DFT results

Compound	Space group	System	Theory	Remark	Result	observed
TaSi2C3	P63mc	-	DFT-PBEsol	-	elastic constant C33 463.7 GPa; elastic constant C44 62.17 GPa; Poisson's ratio (Hill average) 0.284; longitudinal speed of sound in a polycrystal 7.387 km/s; transverse speed of sound in a polycrystal 4.059 km/s; elastic Debye temperature 596.0 K	-
Ti2GaP	Cmcm	-	DFT-r2SCAN	-	lowest optical phonon at the zone centre (negative if imaginary) 84.67 cm⁻¹	-
TlInS	Cmcm	lattice parameters set to KInS values	HISS	-	density of states within about 0.2 eV of the Fermi level 0.096 states/eV per atom	-
VZn3	Pm-3m	-	DFT-r2SCAN	-	lattice constant a 3.780 Å; density 7.598 g/cm³; mean distance to the nearest neighbour 2.673 Å; shortest distance from Zn to another atom 2.673 Å	a = 3.848 Å (diffraction)
Mg5S4Te	I-4m2	+2% biaxial strain in the (001) plane, other dimensions held	SG4	-	static permittivity 7.5	-
Ti6HfAl	P-6m2	-	DFT-r2SCAN	-	volume 17.7 Å³/atom	-
dimolybdenum boride	P-31m	-	PET-MAD-S 1.6 (machine-learned potential)	-	elastic constant C44 182.6 GPa; highest zone-centre vibration of the computed cell 739.0 cm⁻¹; Poisson's ratio (Hill average) 0.265; longitudinal speed of sound in a polycrystal 7.149 km/s; transverse speed of sound in a polycrystal 4.045 km/s; elastic Debye temperature 568.0 K	Mo2B (I4/mcm): Debye temperature 478 K (calorimetric, low-temperature specific heat)
molybdenum monoarsenide	P-6m2	-	DFT-r2SCAN	-	volume 16.2 Å³/atom	-
InGa4Sb2P3	Cm	-	DFT (LDA)	doubtful: it includes the strain energy of another functional's geometry	energy of mixing from InGa4Sb5 and InGa4P5 in the Imm2 structure 40.47 meV/atom	-
BaMgB2O5	C2	(100)-plane biaxial strain: -0.5%	DFT-HSE06	-	calculated band gap 6.11 eV	-
ZrInSi2	P4/mmm	-	DFT-HSE06	without LO-TO splitting	top optical phonon 245 cm-1	-
Ti2NbRh3	P4/mmm	-	DFT-PBEsol	-	lowest optical phonon at the zone centre (negative if imaginary) 84.12 cm⁻¹	-
WNb2	P-1	-	MACE-MPA-0 (machine-learned potential)	without LO-TO splitting	top optical phonon 233 cm-1	-
BaCa3Zn4Ge4	C2/m	-	PET-OMat-S (machine-learned potential)	-	shear modulus (Hill average) 28.10 GPa; Young's modulus (Hill average) 68.88 GPa; highest zone-centre vibration of the computed cell 221.7 cm⁻¹; energy of mixing from BaZnGe and CaZnGe in the P63/mmc structure 16.39 meV/atom; Poisson's ratio (Hill average) 0.226; longitudinal speed of sound in a polycrystal 4.100 km/s	-
W2RhCo	I4/mmm	-	MACE-MPA-0 (machine-learned potential)	without LO-TO splitting	top optical phonon 209 cm-1	-
tantalum ditelluride	P6_3/mmc	lattice parameters set to VTe2 values	SCAN	-	density of states within about 0.2 eV of the Fermi level 0.772 states/eV per atom	-
Ta5NbRh2	P-4m2	-	DFT-r2SCAN	-	energy of formation -0.35 eV/atom	-
Na4ZnAs2	R-3m	(0001)-plane biaxial strain: -2.4%	DFT-HSE06	without LO-TO splitting	top optical phonon 329 cm-1	-
Cu2CoSiS4	Pc	-	DFT-HSE06	not the ground state	net moment 0.38 μB/atom	-
MgCd5S6	R3	-	DFT-PBEsol	without LO-TO splitting	top optical phonon 331 cm-1	-
Ti4PdHg	P4/mmm	-	DFT-PBEsol	-	energy of formation -0.31 eV/atom	-
Ge2Sn4Se5Te	P3m1	(11-20)-plane biaxial strain: -1.5%	DFT-PBEsol	without LO-TO splitting	top optical phonon 171 cm-1	-
HfC2	P6/mmm	lattice parameters set to HfB2 values	WC	-	density of states within about 0.2 eV of the Fermi level 0.310 states/eV per atom; mean Fermi velocity 8.068 10⁵ m/s	-
ZrHfN2	Pmma	-	SevenNet-0 (machine-learned potential)	-	bulk modulus 259 GPa	-